Compound	Space group	System	observed	Method	Remark	Result
trigonal HfZrTiN$_{3}$	P3m1	(11$\bar{2}$0) surface, thickness t = 4.7 Å	-	optB88-vdW	doubtful: it includes the strain energy of another functional's geometry	E$_{surf}$ 3.04 J/m²
trigonal AuCu$_{3}$Sn$_{4}$	P$\bar{3}$m1	(10$\bar{1}$0) surface, thickness t = 11.0 Å	-	GGA-PBE	-	mean nearest-neighbour (NN) spacing 2.627 angstrom; separation of the film's two opposite outermost atomic planes 9.508 angstrom; minimum nearest-neighbour distance 2.510 angstrom
rhombohedral In$_{2}$Ga$_{2}$AlSb$_{5}$	R3m	(11$\bar{2}$0) surface, thickness t = 6.8 Å	-	r²SCAN	-	mean nearest-neighbour (NN) spacing 2.705 angstrom; separation of the film's two opposite outermost atomic planes 5.249 angstrom; minimum nearest-neighbour distance 2.630 angstrom
MgScSe2I	I-4m2	Zr substituting for Sc, 1 in 5	-	r²SCAN	-	a 4.327 angstrom; unit-cell parameter c 15.94 angstrom; average of the 4 shortest interatomic distances from the doping site 2.605 angstrom; change in average atomic volume 0.586 %
hexagonal MoSeTe	P6$_{3}$mc	-	-	HSE06@PBE	-	theoretical minimum direct band gap 1.646 eV
orthorhombic Co$_{3}$IrGa$_{12}$	Amm2	-	-	GGA-PBEsol	-	formation enthalpy -0.33 eV atom⁻¹
BiSb3S3Te3	Cm	-	-	PET-MAD-S 1.6+D3(BJ) (machine-learned potential)	-	G$_{VRH}$ 9.64 GPa; VRH Young's modulus 25.54 GPa; isotropic Poisson ratio (VRH) 0.324
trigonal ordered InP$_{0.5}$As$_{0.5}$	P3m1	(11$\bar{2}$0) surface, thickness t = 4.2 Å	-	LDA	-	ionization energy 5.56 eV
hexagonal AlBNP	P$\bar{6}$m2	$\mathrm{Pb_{Al}}$ center, 1/9 substitution	-	r2SCAN+rVV10	-	theoretical energy gap between occupied and unoccupied states 0.000 eV
orthorhombic ordered Ta$_{0.25}$Nb$_{0.75}$O$_{2}$	Cmmm	(010) surface, thickness t = 7.0 Å	-	GGA-PBE	-	E$_{surf}$ 0.87 J/m²
cubic Si (silicon)	Ia$\bar{3}$	$\mathrm{Si_{i}}^{0}$ center, 32 atoms per supercell, pure elements as reference	-	Stillinger-Weber (force field)	-	defect formation enthalpy ΔH$_{f}$ 2.49 eV
delafossite CuRhO2	R-3m	(10-10) surface, 3.5 Å film	-	SCAN	doubtful: it includes the strain energy of another functional's geometry	E$_{surf}$ 1.48 J/m²
HfSSe	P3m1	sheet, 2 layers	-	PBE+D3(BJ)	-	cleavage energy E$_{cl}$ 0.43 J/m²
corundum-type In2O3	R-3c	(0001) surface, 9.8 Å film	In2O3 (Ia-3): electron affinity = 4.5 eV	r2SCAN+rVV10	-	electron affinity 4.68 eV
monoclinic PdZrWS$_{6}$	Cm	$\mathrm{Cl_{S}}$ center (site 3 of 6), 1/18 substitution	-	PBE+D3(BJ)	-	a 11.44 angstrom; b 3.280 angstrom; unit-cell parameter c 9.798 angstrom; average of the 3 shortest interatomic distances from the doping site 2.560 angstrom; change in average atomic volume 1.104 %
orthorhombic MgB$_{2}$Si$_{2}$	Pnnm	$\mathrm{N_{Si}}$ center, 25% N substitution	-	LDA	-	D(E) averaged from about 0.4 eV below to about 0.4 eV above E$_{F}$ 0.299 states/eV per atom
zinc-blende boron nitride	-	(110) surface, thickness t = 5.1 Å	-	GGA-PBEsol	-	E$_{surf}$ 3.07 J/m²
cubic Cr (chromium)	Im$\bar{3}$m	(001) surface, thickness t = 8.5 Å	-	GGA-PBEsol	doubtful	mean nearest-neighbour (NN) spacing 2.355 angstrom; separation of the film's two opposite outermost atomic planes 6.767 angstrom; minimum nearest-neighbour distance 2.337 angstrom
rhombohedral Mo$_{2}$As$_{2}$O	R$\bar{3}$m	(0001) surface, thickness t = 18.9 Å	-	GGA-PBEsol	-	E$_{surf}$ 0.75 J/m²
orthorhombic ordered Zr$_{0.5}$Ti$_{0.5}$Si$_{2}$	Pmmn	(010) surface, thickness t = 3.6 Å	-	PBE+rVV10L	-	D(E) averaged from about 0.2 eV below to about 0.2 eV above E$_{F}$ 0.441 states/eV per atom
hexagonal TiAl (titanium aluminide)	P$\bar{6}$m2	-	-	EAM (force field)	-	atomic volume 16.6 Å³ per atom
orthorhombic nickel germanide	-	(001) surface, thickness t = 5.7 Å	-	GGA-PBEsol	-	D(E) averaged from about 0.2 eV below to about 0.2 eV above E$_{F}$ 0.558 states/eV per atom
KSnAs	P63mc	-	optical gap = 0.65 eV (from a Tauc plot for an indirect gap, at an unstated temperature, by diffuse reflectance)	r²SCAN	-	theoretical E$_{gap}$ 0.68 eV
rock-salt thallium iodide	-	(110) surface, thickness t = 10.1 Å	-	LDA	doubtful: it includes the strain energy of another functional's geometry	E$_{surf}$ 0.25 J/m²